DFT results

| formula | space group | case | method | result | measured |
|---|---|---|---|---|---|
| SnRh4Y2Mg2Si3 | P1, no. 1 | - | r²SCAN | length of lattice vector a 4.234 angstrom; lattice constant b 7.381 angstrom; unit cell dimension c 7.965 angstrom; ρ_calc 6.614 g/cm3; average nearest-neighbor distance 2.565 angstrom | - |
| C5H5N3O | P-1, no. 2 | at p = 2 GPa | r2SCAN+D3(BJ) | length of lattice vector a 4.902 angstrom; lattice constant b 5.536 angstrom; unit cell dimension c 9.412 angstrom; ρ_calc 1.739 g/cm3; average nearest-neighbor distance 1.144 angstrom; shortest N–neighbor distance in the first coordination shell 1.011 angstrom | C5H5N3O (P-1): a = 5.216, b = 5.723, c = 9.926 Å (295 K, high-resolution powder X-ray diffraction, on the paper's own axes) |
| Ga5Co4Mn | P4/mmm, no. 123 | - | GGA-PBEsol | length of lattice vector a 2.799 angstrom; unit cell dimension c 14.96 angstrom; ρ_calc 9.056 g/cm3; average nearest-neighbor distance 2.467 angstrom | - |
| AlGa2As3 | Cmc21, no. 36 | - | r²SCAN | length of lattice vector a 4.003 angstrom; lattice constant b 20.75 angstrom; unit cell dimension c 6.590 angstrom; ρ_calc 4.745 g/cm3; average nearest-neighbor distance 2.451 angstrom | - |